Simulation summary

| formula | space group | system | functional | remark | result | expt. |
|---|---|---|---|---|---|---|
| molybdenum disulfide | - | 2D sheet | SevenNet-l3i5 (machine-learned potential) | - | softest optical mode frequency at q = 0 (negative if unstable) 245.2 cm-1 | - |
| Fe3Al | Fm-3m | - | r²SCAN | - | mean carrier speed at the Fermi energy 3.009 10⁵ m/s; maximum spin magnetic moment on a single atom 2.574 Bohr magnetons | ordered moment = 2.14 μB (D03, for Fe, the other Fe site, not Fe1) |
| tetragonal GeSi₁₁ | P4̄m2, tetragonal | +1.2% (001) biaxial strain | LDA | - | E_strained − E_unstrained 3.062 meV atom⁻¹; mean in-plane stress (negative in compression) 2.040 GPa | - |
| hexagonal Fe₅Sc | P6/mmm, hexagonal | at 6 gigapascals | PBE | - | cell volume per atom 13 Å3/atom | - |
| cubic cesium lead bromide | Pm3̄m, cubic | +4.5% [110]/[001] shear strain | PBEsol+D3(BJ) | doubtful: the result may have an error that comes from the set-up or the analysis | effective mass of electrons 0.22 m_e | - |
| monoclinic Sn₅SbAs₆ | Cm, monoclinic | +0.5% (100) biaxial strain | vdW-DF-cx | doubtful: it includes the strain energy of another functional's geometry | E_strained − E_unstrained 2.200 meV atom⁻¹ | - |
| Bi2ScAlO6 | P4/mmm | - | PBE | doubtful | harmonic average of the effective mass of holes over crystal directions 1.410 m_e | - |
| Au3CuSn4 | P-3m1 | - | PBEsol | - | cell parameter a 4.282 Å; unit cell dimension c 10.76 Å; calculated density 10.97 g/cm^3; mean nearest-neighbour (NN) spacing 2.712 Å | - |
| tetragonal GST124 | I4̄m2, tetragonal | - | PBEsol | - | cell parameter a 6.016 Å; unit cell dimension c 11.89 Å; calculated density 6.379 g/cm^3; mean nearest-neighbour (NN) spacing 2.969 Å | GeSb2Te4 (stable, layered, R-3m): density = 6.467 g/cm³ (calculated from lattice parameters) |
| rhombohedral Sn₂PbAu₂Li | R3m, rhombohedral | - | LDA | - | cell volume per atom 23 Å3/atom | - |
| ordered Hf₀.₅Zr₀.₅SeTe | - | 2D sheet, biaxial strain ε∥ = +1.5% | PBEsol | - | work function Φ 4.9 eV | - |
| trigonal In₃PAsSb | P3m1, trigonal | - | PBE | - | incompressibility 46 GPa | - |
| trigonal Al₂ScN₃ | P3m1, trigonal | +2% (0001) biaxial strain | PBEsol | - | calculated smallest valence-to-conduction band gap at the same k-point 2.933 eV | - |
| triclinic sodium manganese dioxide | P1̄, triclinic | - | PBE+U | - | maximum spin magnetic moment on a single atom 3.854 Bohr magnetons | ordered moment = 2.92 μB (for Mn, neutron powder diffraction) |
| SnSiO4 | F-43m | - | B3LYP | - | calculated smallest valence-to-conduction band gap at the same k-point 4.850 eV | - |
| monoclinic CrTiMo₂N₄ | P2/m, monoclinic | - | r²SCAN | - | electronic DOS in a window of about ±0.4 eV centered on the Fermi energy 0.431 states/eV per atom; maximum spin magnetic moment on a single atom 2.359 Bohr magnetons | - |